LDA gives Cd3S2Te in P3m1 (biaxial ε_∥ = -2%, (0001) plane) an E_strained − E_unstrained of 6.817 meV per atom and a ⟨σ_∥⟩ (tension positive) of -1.931 GPa.
LDA gives the molybdenum rhenium telluride MoReTe4 in P-6m2 (remark: doubtful: it includes the strain energy of another functional's geometry) an enthalpy of formation of 0.0 eV/atom.
PBE gives TiGe2O6 in C2 (-3% biaxial strain in (010), no Poisson relaxation) an average nearest-neighbor distance ⟨d_NN⟩ of 1.765 Å, a shortest center-to-vertex distance in the Ge coordination polyhedron of 1.750 Å and a first-shell Ge bond distance (max.) of 1.772 Å.
r2SCAN+D4 predicts that Cd2SSe in P4/mmm (+1.6% uniaxial strain along [001]) has a lowest zone-center optical phonon frequency (negative if imaginary) of 41.83 1/cm.
PBEsol predicts that the europium strontium vanadium oxide EuSrVO4 in I4mm has an enthalpy of formation of -2.9 eV/atom.
PBEsol gives zinc blende aluminum arsenide in F-43m an average volume per atom of 23 Å3/atom. When it is measured, the volume is 22.67 Å³/atom (diffraction).
MS2 gives the silver cobalt tin sulfide Ag2CoSnS4 in I-42m a max. atomic spin moment m_s of 2.296 μB.
PBE+U predicts that the calcium lutetium vanadium oxide CaLuVO4 in Aem2 has an average volume per atom of 12 Å3/atom.
HSE06@PBE predicts that the hafnium tin sulfide HfSnS4 in P-3m1 (biaxial ε_∥ = +0.8%, (0001) plane) has a theoretical E_g^dir of 2.551 eV.
CHGNet 0.3.0+D3(BJ) (machine-learned potential) predicts that HfSnSi2O8 in Pm (+3% biaxial strain in the (001) plane) has an average volume per atom of 10 Å3/atom.
PBE+D3(BJ) gives an isolated sheet of indium gallium sulfide InGaS2 a theoretical E_g^dir of 2.231 eV.
PBE+D3(BJ) predicts that the copper selenide CuSe3 in P4/mmm (remark: doubtful) has a D(E) averaged from about 0.2 eV below to about 0.2 eV above E_F of 0.361 states/eV per atom.